CrB-type yttrium monosilicide [Cmcm, No. 63]; SCAN; a: 4.283 Å; lattice parameter b: 10.546 Å; c: 3.830 Å; vs observed: a = 4.26, b = 10.53, c = 3.83 Å (orthorhombic Cmcm, 300 K, powder XRD, on the paper's own axes)
Cr2GeC MAX phase [P63/mmc]; LAK; a: 3.055 Å; c: 12.382 Å; vs observed: a = 2.954, c = 12.107 Å (295 K, powder XRD)
wurtzite-derived beryllium silicon nitride; vdW-DF3-opt2; a: 4.983 Å; lattice parameter b: 5.752 Å; c: 4.687 Å; vs observed: a = 2.869, c = 4.668 Å (mean value; basic cell, superstructure ignored, on the paper's own axes)
1T-NiTe2 [P-3m1]; OFR2; a: 3.839 Å; c: 5.242 Å; vs observed: a = 3.869, c = 5.308 Å (melonite, cadmium iodide type)
Sm4GaSbS9 [Aea2]; r²SCAN+rVV10; a: 13.647 Å; lattice parameter b: 14.004 Å; c: 14.218 Å; vs observed: a = 13.64, b = 13.983, c = 14.166 Å (293 K, diffraction, on the paper's own axes)
rhombohedral sulfur [R-3, No. 148]; DFT (r2SCAN); a: 10.912 Å; c: 4.440 Å; vs observed: a = 10.818, c = 4.28 Å (rhombohedral, S6 rings, 298 K, X-ray diffraction)
BaHgS$_2$ [Pmc2$_1$, No. 26]; DFT (PBEsol); a: 4.199 Å; lattice parameter b: 14.219 Å; c: 7.269 Å; vs observed: a = 4.217, b = 14.409, c = 7.335 Å (296 K, diffraction, on the paper's own axes)
Ba2YCu4O8 [Cmmm]; DFT (LDA); a: 3.794 Å; lattice parameter b: 26.434 Å; c: 3.793 Å; vs observed: a = 3.842, c = 27.235 Å (orthorhombic Y124, Ammm, ceramic, Ammm setting, X-ray diffraction, on the paper's own axes)